DFT results

* Al4N2PSb [Pm]: BLYP density of states within about 0.2 eV of the Fermi level 0.117 states/eV per atom
* TiRuCuSn [I-4m2], on the lattice of TiRuIrSn: LDA (VWN) density of states within about 0.2 eV of the Fermi level 1.026 states/eV per atom, mean Fermi velocity 1.731 10⁵ m/s
* ordered Na0.5Cs0.5LaTe2 [P2/m]: B3LYP volume 42 Å³ per atom
* Rb2SeF4Br2 [I4/mmm]: MS2 (remark: doubtful) mean electron mass 0.62 electron masses
* cubic BaFeO3: r²SCAN+SOC net moment 0.8 μB per atom [experimental value: saturation moment per atom 0.7 μB (cubic perovskite, powder, in a saturating field, magnetisation)]
* BaSe3 [Cmcm]: PBEsol lowest optical phonon at the zone centre (negative if imaginary) 42.54 cm⁻¹
* Co2PtNi [I4/mmm]: r2SCAN lowest optical phonon at the zone centre (negative if imaginary) 137.0 cm⁻¹
* HfZr2S3Se3 [P3m1]: HSE06+D3(BJ) mean electron mass 0.60 electron masses
* AuInTe4 [C2/m], biaxial ε∥ = +3%, (001) plane: HSE06 theoretical band gap 0.0 eV
* Ga2Al2BP5 [R3m], biaxial ε∥ = +0.5%, (10-10) plane: PBEsol (remark: without LO-TO splitting) top optical phonon 698 cm⁻¹
* RbLi2VO4 [I-42m], on the lattice of KLi2VO4: r2SCAN theoretical smallest direct gap 4.185 eV
* AlFeB2O6 [R-3]: PBEsol (remark: not the ground state; doubtful) mean electron mass 6.39 electron masses
* CaNi2PdZn2 [P-3m1]: LDA density of states within about 0.2 eV of the Fermi level 0.432 states/eV per atom
* NiCu3 [Pmmm]: PBEsol lowest optical phonon at the zone centre (negative if imaginary) 135.9 cm⁻¹
* NaLaGeO4 [P4/nmm]: r2SCAN theoretical band gap 2.2 eV
* Bi2O3 [P-421c]: PBEsol static permittivity 36 [experimental value: Bi2O3 (P21/c): static permittivity 40]
* Li2Ca2Br5Cl [P1]: HSE06 energy of formation -2.1 eV per atom
* In2Te [Cmcm]: PBEsol lowest optical phonon at the zone centre (negative if imaginary) 16.56 cm⁻¹
* Ba2MnTeO6 [Fm-3m]: r²SCAN+rVV10 (remark: not the ground state) net moment 0.5 μB per atom
* Ca2CdZn3Se6 [P3m1]: HSE06 theoretical band gap 2.2 eV
* B1 chromium monocarbide, biaxial ε∥ = +0.8%, (110) plane: HSE06 lowest optical phonon at the zone centre (negative if imaginary) 333.0 cm⁻¹
* wurtzite zinc monoxide [P6_3mc], +1% [1-100] uniaxial strain, lateral dimensions fixed: HSE06 theoretical band gap 2.3 eV [experimental value: unstrained ZnO (P63mc): band gap 3.2 eV (300 K)]
* NaAgTe [P6_3/mmc]: r2SCAN energy of formation -0.6 eV per atom
* GaP3 [R-3m]: HSEsol theoretical band gap 0.0 eV
* Sc3Zr [I4/mmm]: MACE-MPA-0 (machine-learned potential) volume 24 Å³ per atom
* wurtzite cadmium(II) selenide [P6_3mc]: HSE06 volume 29 Å³ per atom [experimental value: volume 28.05 Å³/atom (diffraction)]
* ordered Ga0.5Al0.5As [R-3m]: LDA lowest optical phonon at the zone centre (negative if imaginary) 93.98 cm⁻¹
* CsSrIrH6 [F-43m], in the CsBaIrH6 lattice: AK13 mean electronic relative permittivity 2.808, long-wavelength refractive index (mean over directions) 1.676, birefringence (extraordinary less ordinary index) 0.000
* Hf3ZrO [Pm-3m]: r2SCAN density 11.74 g/cm³, mean distance to the nearest neighbour 2.435 Å, lattice constant a 4.497 Å, mean distance from the O site to its 6 nearest neighbours 2.248 Å
* WRuCoPd [Pmmm]: r2SCAN density of states within about 0.2 eV of the Fermi level 0.558 states/eV per atom, mean Fermi velocity 4.302 10⁵ m/s, spin polarisation near the Fermi level 11.03 %, largest spin moment on one atom 1.526 μB
* L10 NiPt [P4/mmm]: HSE06 energy of formation -0.4 eV per atom [experimental value: Pt0.5Ni0.5 (alloy, Fm-3m): formation enthalpy -9.264 kJ/mol, or -0.09601 eV/atom (298 K, solid solution, from solid Pt and Ni)]
* LuAg2In [Fm-3m]: r²SCAN-L volume 21 Å³ per atom